marcasite FeS2 (Pnnm) | PET-OMAD-S+D3(BJ) (machine-learned potential) | volume 13 Å³ per atom; vs experiment: volume 13.61 Å³/atom (diffraction)
NbW2Mo4 (I4mm) | DFT-r2SCAN | volume 16 Å³ per atom
orthorhombic ScTe₂ (Immm, no. 71), +0.5% axial strain in the [010] direction | DFT-r2SCAN | volume 28 Å³ per atom
monoclinic CoRu₅Sn₆ (C2/m, no. 12), under biaxial strain of -1.2% in the (001) plane | DFT-HSE06 (remark: doubtful) | volume 19 Å³ per atom
tetragonal W₆PtAl (P4/mmm, no. 123) | DFT-r2SCAN | volume 16 Å³ per atom
Ru3MoN2 (P3m1) | DFT-HSE06 | volume 11 Å³ per atom
alpha-CF₄, under biaxial strain of +1.5% in the (001) plane | r2SCAN+D3(BJ) | volume 13 Å³ per atom; vs experiment: unstrained CF4 (C2/c): volume 13.28 Å³/atom (diffraction)
rhombohedral RbIBr₂ (R3̄m, no. 166) | MS1 | volume 56 Å³ per atom
Ta4AlSn (I422) | PET-OMAD-S (machine-learned potential) | volume 18 Å³ per atom
rhombohedral KCrF₆ (R3̄, no. 148), ferromagnetic alignment | DFT (LDA) | volume 12 Å³ per atom
Ag2P2S7 (C2/m) | DFT-r2SCAN | volume 23 Å³ per atom
trigonal MgHg₃S₃Te (P3m1, no. 156) | DFT-r2SCAN | volume 27 Å³ per atom
cubic ZrCu₄Cd (F4̄3m, no. 216) | DFT-r2SCAN | volume 14 Å³ per atom
rhombohedral Sr₈RuRhO₁₂ (R3̄, no. 148) | MACE-MPA-0 (machine-learned potential) | volume 15 Å³ per atom
rhombohedral Rb₂MoWCl₁₂ (R3̄m, no. 166), under biaxial strain of +3% in the (0001) plane | DFT-r2SCAN | volume 30 Å³ per atom
4H-ZnS, -1% axial strain in the [11̄00] direction | Stillinger-Weber (force field) | volume 20 Å³ per atom; vs experiment: unstrained ZnS (4-layer polytype, P63mc): volume 19.81 Å³/atom (diffraction)
trigonal ZnBi₂ (P3̄m1, no. 164) | optB88-vdW | volume 29 Å³ per atom
cubic Pb₂CdSeO₆ (Fm3̄m, no. 225) | DFT-r2SCAN | volume 13 Å³ per atom
orthorhombic URe₂ (Cmcm, no. 63) | MACE-MPA-0 (machine-learned potential) | volume 18 Å³ per atom; vs experiment: volume 18.12 Å³/atom (diffraction)
orthorhombic Al₄NAs₃ (Amm2, no. 38), 8 GPa | DFT-PBEsol | volume 18 Å³ per atom
tetragonal GeTi₄C₄Sn (I4̄, no. 82) | DFT-PBEsol | volume 15 Å³ per atom
orthorhombic Ni₂Pd₂Sn₃ (Amm2, no. 38) | DFT-r2SCAN | volume 18 Å³ per atom
tetragonal UFe₄Si₄ (I4/m, no. 87) | DFT-r2SCAN (remark: not the ground state; doubtful) | volume 14 Å³ per atom
tetragonal InAl₄NSb₄ (I4̄, no. 82), 1 GPa | DFT-PBEsol | volume 24 Å³ per atom
tetragonal HfTiN₂O (I4mm, no. 107) | DFT-PBEsol | volume 16 Å³ per atom
trigonal ordered Si₀.₅Sn₀.₅ (P3̄m1, no. 164) | GFN1-xTB (tight binding) | volume 27 Å³ per atom
orthorhombic ordered Mg₀.₂₅Cd₀.₇₅O (Pmmm, no. 47) | DFT-HSE06 | volume 12 Å³ per atom
monoclinic Ta₂W₅ (C2/m, no. 12), under biaxial strain of +3% in the (001) plane | DFT-r2SCAN | volume 17 Å³ per atom
rhombohedral InGa₃Al₄P₈ (R3m, no. 160) | DFT-HSE06 | volume 21 Å³ per atom
orthorhombic Rh₂NiCuAl₄ (Amm2, no. 38), 10 GPa | DFT-HSE06 | volume 12 Å³ per atom
tetragonal PbSnZnSe₃ (I4mm, no. 107), 2 GPa | DFT-PBEsol | volume 24 Å³ per atom
monoclinic TaAs₂ (C2/m, no. 12), -1.5% axial strain in the [010] direction | DFT-r2SCAN | volume 18 Å³ per atom